With r2SCAN+U, we obtain for 2H-AgCoO2 [P63/mmc] an enthalpy of formation of -0.94 eV per atom. Calculations on orthorhombic Mg2TiS4 [Cmmm] (start: r²SCAN) with G0W0 from r2SCAN yield a minimum direct band gap Eg (G0W0 on r2SCAN) of 1.79 eV and a difference between the direct and fundamental band gaps (G0W0 from r2SCAN) of 0.00 eV. Calculations on monoclinic Cs2UO2Cl4 [C2/m] with DFT (r2SCAN) yield an enthalpy of formation of -2.55 eV per atom. Calculations on CaMg2Ga2 [I4/mmm] with DFT (r2SCAN) yield an enthalpy of formation of -0.36 eV per atom. Calculations on K2BaCdAs2 [Pmc21] with DFT (r2SCAN) yield a calculated density of 4.30 g/cm3, an energy above the lowest-energy combination of other phases of 1 meV/atom and an E_coh per atom of 2.56 eV per atom. Calculations on hexagonal Zr5Os3H [P63/mcm] with a learned potential, quasi-harmonic to first order, on a structure that the potential relaxed and DFT didn't yield an αL (directional avg., 300 K, ML potential) of 8.6 ppm/K, an average linear CTE (300–1000 K, MLIP) of 9.3 ppm/K, a thermodynamic Grüneisen parameter at 300 K computed with a machine-learned interatomic potential of 2.03, a thermal pressure coefficient αK_T at 300 K (MLIP) of 4.45 MPa/K, a lattice thermal expansion coefficient (1/a)(da/dT) at 300 K with an ML potential of 9.7 ppm/K and a linear thermal expansivity parallel to b at T = 300 K (machine-learned force field) of 9.7 ppm/K. Calculations on V3Ni4P4 [Pm] with DFT (r2SCAN) (remark: the magnetic order is undecided) yield a largest site-resolved magnetic moment of 1.13 Bohr magnetons, a magnetic polarization J of 0.26 T, a magnitude of the spin polarization at the Fermi level of 48 % and a ferromagnetic stabilization energy relative to the lowest competing magnetic order of 3.6 meV per magnetic atom. Calculations on AgBiSbAs5P8 [Pnma] with DFT (r2SCAN) yield an enthalpy of formation of -0.01 eV per atom. With r2SCAN+rVV10, we obtain for tetragonal BiSe [I4/mmm] an enthalpy of formation of -0.25 eV per atom. In the lab, BiSe (P-3m1) shows a formation enthalpy of -48.1 kJ/mol, or -0.249 eV/atom (298.15 K, direct synthesis calorimetry). With a calculation of masses (PBEsol's bands fitted to HSE06's, without spin-orbit coupling), we obtain for tetragonal LiBa2AgH6 [P4/mmm] (carriers: electrons) a smallest HSE06-calculated vertical energy difference between the electron band and the next band near the CB edge of 0.00 eV. Calculations on monoclinic Lu2OSI2 [P21/m] with hybrid DFT (HSE06) yield a theoretical smallest valence-to-conduction band separation at the same k-point of 3.70 eV. Calculations on tetragonal Hf3Ge2 [P4/mbm] (element: Ge) with PBEsol, harmonic yield a PBEsol frequency of the lowest zone-center optical mode (imaginary given as negative) of 94 cm-1, a PBEsol wavenumber of the highest mode at q = 0 with no LO-TO correction of 250 cm-1, a lowest cell-doubling zone-boundary phonon frequency from PBEsol (imaginary frequencies given as negative) of 56 cm-1, a largest imaginary phonon frequency from PBEsol (shown as negative, 0 if none) of 0 cm-1, an upper edge of the PBEsol phonon spectrum of 251 cm-1 and a ⟨ωph⟩ from PBEsol of 151 cm-1. Calculations on monoclinic TcSO6F [P21/c] with r2SCAN+rVV10 yield a total magnetic moment per atom of 0.00 Bohr magnetons per atom. Calculations on tetragonal BaMg2In2 [I4/mmm] with DFT (r2SCAN) yield a total magnetic moment per atom of 0.00 Bohr magnetons per atom. Calculations on rhombohedral PtCdIn [R-3m] with DFT-PBE yield a total magnetic moment per atom of 0.00 Bohr magnetons per atom. Calculations on hexagonal HfN [P63/mmc] with DFT (r2SCAN) yield an atomic volume of 11.6 Å³/atom. When HfN (Fm-3m) is measured, the volume is 11.53 Å³/atom (diffraction).